Computed values

La2Cs2AsS2 (No. 166) by optB86b-vdW => sliding energy barrier 0.00 meV/Å^2, interlayer sliding barrier (at the harder gap if there are two) 0.00 meV/Å^2
In20Au5Rh5LiNa (No. 8) by r²SCAN => D_calc 9.29 g/cm³, energy relative to competing phases 36 meV per atom, cohesive energy 3.33 eV per atom, DOS(EF) 0.38 per eV per atom
Sn2Cd29Li2Te32 (No. 115) by r²SCAN => atomic volume 35 Å^3/atom
VCu3Se4 (No. 42), (111) surface plane by r²SCAN (remark: may be polar) => specific surface energy 0.5 J/m2
rock-salt ThP, (100) surface plane by the study of adsorption in HSE06+D4 (starting from r2SCAN's structures) => ΔE_H* (HSE06+D4) 0.24 eV, E_ads of CO (HSE06+D4) -0.60 eV, ΔΔE_ads(H − CO) with the D4-corrected HSE06 hybrid functional 0.84 eV
CdRbCl3 (No. 62), (012) surface plane by r2SCAN+rVV10 => specific surface energy 0.4 J/m2
Mo6AuLa3O24 (No. 1) by r2SCANh => theoretical Eg (direct) 2.87 eV, theoretical Eg^SOC 2.89 eV, D_calc 5.04 g/cm³, energy relative to competing phases 46 meV per atom
Mn2Ga2C (P63/mmc) by r²SCAN => atomic volume 13 Å^3/atom
NaCl-type YTe, NSP calculation by r²SCAN => atomic volume 29 Å^3/atom; vs experiment: YTe (Fm-3m): volume 28.30 Å³/atom (diffraction)
GaKOS (No. 63) by r2SCAN+rVV10 => D_calc 3.47 g/cm³, energy relative to competing phases 23 meV per atom, cohesive energy 4.12 eV per atom
Ga23Ru8Mg (No. 8) by r²SCAN => atomic volume 18 Å^3/atom
Sr6ThO8 (Fm-3m) by r²SCAN => atomic volume 18 Å^3/atom
AsON (I212121) by r2SCAN+rVV10 => atomic volume 14 Å^3/atom
V4TlSe4S4 (No. 8) by r²SCAN (remark: the magnetic order is undecided) => net spin moment 0.4 μ_B/atom
In6AuCs2 (No. 139) by r2SCAN+rVV10 => atomic volume 33 Å^3/atom
CeAl4 (Imma) by r²SCAN => D_calc 4.12 g/cm³, energy relative to competing phases 18 meV per atom, cohesive energy 4.02 eV per atom, DOS(EF) 0.45 per eV per atom; vs experiment: CeAl4 (phase not stated): density 4.05 g/cm³
Bi4Cu4O4S5 (P2/m) by r2SCAN+rVV10 => shear modulus μ 30 GPa, Young's modulus (Y) 81 GPa
ScSb2Te2 (No. 166) by r2SCAN+rVV10 => incompressibility 37 GPa
Bi2Ca4O9 (No. 165), (10-12) surface plane by r²SCAN => specific surface energy 1.0 J/m2
HfPb2O6 (No. 60), (311) surface plane by r²SCAN => specific surface energy 1.1 J/m2
Sr8Pd (Fm-3m) by r2SCAN+rVV10 => net spin moment 0.1 μ_B/atom
TlAs (No. 216) by r2SCAN+rVV10 => E_f 0.1 eV per atom
Cs3KSO4Te (No. 11) by HSE06 => atomic volume 29 Å^3/atom
Ga2MgTe2Se2 (No. 5) by HSE06 => theoretical Eg (direct) 2.39 eV, theoretical Eg^SOC 2.21 eV